Calculated properties

Calculations on ScIrCo2 (P4/mmm) with RPA@r²SCAN (remark: doubtful: a missing or small moment may come from starting with too little spin, or none) yield an E_f of -0.2 eV per atom. With SCAN, we obtain for Ge2S3Te (P3m1) a DOS within ~0.2 eV of EF of 0.339 states/eV per atom. Calculations on γ-GeTe (Pnma) with mBEEF yield a median optical transition energy of 1.448 eV. Calculations on Pt5IrWTa (Amm2) with HSE06 yield an E_f of -0.5 eV per atom. With PBEsol, we obtain for GaZnHf (P63/mmc) a DOS within ~0.2 eV of EF of 0.353 states/eV per atom, a modulus of rigidity (Hill average) of 85.63 GPa, an E_VRH of 210.4 GPa, an elastic modulus C11 of 240.9 GPa, an elastic modulus C12 of 66.15 GPa and an elastic modulus C13 of 89.81 GPa. Calculations on SnInCu (C2/m) (fixed AuInSn cell) with PBEsol yield a DOS within ~0.2 eV of EF of 0.473 states/eV per atom. With BEEF-vdW, we obtain for Cu4CoNb (F-43m) (+3% (001) biaxial strain, out-of-plane dimension fixed) (remark: doubtful: the average over energy may be far from the value at the Fermi level itself, and can even change the other way) a DOS within ~0.2 eV of EF of 0.414 states/eV per atom. With r2SCAN, we obtain for Al3GaInSb5 (Cm) (+0.8% biaxial strain parallel to (001)) a unit-cell parameter a of 23.12 angstrom, a b of 4.452 angstrom, a lattice constant c of 6.203 angstrom, a ρ_calc of 4.726 g/cm³, a mean nearest-neighbour (NN) spacing of 2.691 angstrom and a shortest center-to-vertex distance in the In coordination polyhedron of 2.805 angstrom. Calculations on La2MnIr2 (C2/m) with PBEsol yield an average volume per atom of 21 A^3/atom. With SevenNet-l3i5 (machine-learned potential), we obtain for InSbTe4 (P-1) a modulus of rigidity (Hill average) of 7.74 GPa, an E_VRH of 21.20 GPa, a νH of 0.369, a longitudinal sound velocity vl (polycrystalline) of 2.422 km/s, a polycrystalline shear wave velocity of 1.103 km/s and a Debye characteristic temperature from elastic data of 116.0 K. Measurements on CdSe (P63mc) find a shear modulus of 15 GPa (polycrystal, 298 K), a Young's modulus of 41 GPa (polycrystal, 298 K), a Poisson's ratio of 0.37, a longitudinal speed of sound of 3.57 km/s (single crystal, low temperature, resonant Brillouin scattering) and a transverse speed of sound of 1.622 km/s (polycrystal, 295 K, ultrasonic pulse-echo). Calculations on wurtzite cadmium selenide (P63mc) with LDA yield a modulus of rigidity (Hill average) of 15.12 GPa, an E_VRH of 41.74 GPa, a νH of 0.380, a longitudinal sound velocity vl (polycrystalline) of 3.699 km/s and a polycrystalline shear wave velocity of 1.625 km/s. Calculations on AlNb2Ti (P42/mmc) (fixed TiNb2Sn cell) with HSE06 yield a DOS within ~0.2 eV of EF of 1.027 states/eV per atom. In the lab, PbSnO3 (Fd-3m) shows a band gap of 2.8 eV (powder, UV-vis diffuse reflectance). With HSE06, we obtain for PbSnO3 (R-3) (remark: doubtful: it relaxed to a cell whose proportions differ from the given one's by over 8%) a calculated electronic band gap of 4.5 eV. Calculations on Zr2N2O (I4/mmm) (+1% biaxial strain parallel to (100)) with PBEsol yield a lowest zone-center optical phonon frequency (negative if imaginary) of 161.9 1/cm, an average high-frequency dielectric constant of 5.920 and a long-wavelength index of refraction (isotropic average) of 2.433. With HSE12s+SOC, we obtain for Mo2Ti2S3Te5 (P3m1) a DOS within ~0.4 eV of EF of 0.211 states/eV per atom. In experiments on ZrN (Fm-3m), the volume is 11.99 Å³/atom (diffraction). Calculations on rock-salt ZrN (Fm-3m) with PBEsol yield an average volume per atom of 12 A^3/atom. With PET-OMat-S (machine-learned potential), we obtain for Pd2Ge3Si (Aem2) (remark: without LO-TO splitting) a highest Γ-point phonon frequency of 295 1/cm. With PBEsol+SOC, we obtain for Cu2MnMgN (P4/mmm) a calculated electronic band gap of 0.0 eV. With r2SCAN, we obtain for AuIn2SnBi (P3m1) (+3% biaxial strain in the (0001) plane) an average volume per atom of 28 A^3/atom. Calculations on TaZrHfSe6 (P3m1) with rev-vdW-DF2 yield an E_f of -1.1 eV per atom. With r2SCAN, we obtain for InCuRbF6 (P-31c) an average volume per atom of 18 A^3/atom. With LDA, we obtain for ThK4Se4 (C2/m) a calculated electronic band gap of 1.8 eV. Calculations on WYO4 (Cmmm) with PBEsol yield an average volume per atom of 13 A^3/atom. Calculations on Au2CdGeS4 (Amm2) with PBEsol yield a DOS within ~0.2 eV of EF of 0.338 states/eV per atom.